Computed values

Ga2PAs [P3m1], at 4.5 GPa
functional: PBEsol
lattice parameter a: 3.839 Å
c-axis lattice parameter: 6.342 Å
ρ: 5.032 g cm⁻³
mean nearest-neighbor separation: 2.341 Å
minimum first-shell coordination distance d$_{min}$ of Ga: 2.323 Å
largest Ga–ligand distance in the first coordination shell: 2.410 Å

monoclinic Ti$_{8}$Si$_{7}$Ge [P2/m, #10], uniaxial strain ε = +2.4% along [100]
functional: PBE
lattice parameter a: 4.344 Å
cell length b: 7.282 Å
c-axis lattice parameter: 7.596 Å
ρ: 4.522 g cm⁻³
mean nearest-neighbor separation: 2.618 Å
minimum first-shell coordination distance d$_{min}$ of Si: 2.598 Å

tetragonal NdZnSbO [P4/nmm, #129], -0.75% (001) biaxial strain
functional: MACE-MPA-0 (machine-learned potential)
mean atomic volume: 20.9 Å³/atom

ThCr2Si2-type Co$_{2}$TlS$_{2}$
functional: vdW-DF-cx
DOS near E$_{F}$ (about ±0.2 eV): 0.716 states/eV per atom
near-E$_{F}$ spin polarization: 19.70 %
maximum site-projected spin moment: 0.732 μB
experimental value: ordered moment 0.82 μB (for Co, saturated moment per Co)